formula & space group & system & theory & cell volume per atom [Å^3/atom] & measured \\
\hline
MgPb4Te3SSe & Cm & - & GGA-PBEsol & 29 & - \\
In$_{2}$Se & #164 & - & HSEsol & 27 & - \\
BaMgCu$_{2}$P$_{2}$ & #164 & - & BEEF-vdW & 19 & - \\
SiC & #44 & - & GGA-PBEsol & 11 & SiC (R3m): volume 10.33 Å³/atom (diffraction) \\
Al$_{2}$GeS & #122 & - & r²SCAN & 22 & - \\
InGa6As5Sb2 & Imm2 & -2% biaxial strain in the (001) plane & GGA-PBEsol & 25 & - \\
Ga$_{4}$As$_{2}$PSb & #82 & - & AM05 & 24 & - \\
BaLaCu$_{2}$Zn$_{2}$ & #164 & - & HSE & 25 & - \\
NbZrTa$_{2}$N$_{4}$ & #25 & - & AM05 & 11 & - \\
HfTa$_{2}$W$_{3}$ & #35 & - & PET-OMAD-S (machine-learned potential) & 17 & - \\
ScPtBi & #216 & - & DFT-LDA & 22 & - \\
BaRu$_{2}$Sn$_{2}$ & #139 & - & SevenNet-l3i5 (machine-learned potential) & 24 & - \\
full-Heusler TaFe2Al & Fm-3m & +0.8% biaxial strain in the (110) plane & r²SCAN & 13 & - \\
SnSi$_{2}$Ge & #44 & - & HSE & 24 & - \\
Mg$_{3}$Zn$_{3}$Se$_{5}$Te & #156 & - & vdW-DF3-opt1 & 25 & - \\
GeSi$_{2}$ & #12 & - & r²SCAN & 21 & - \\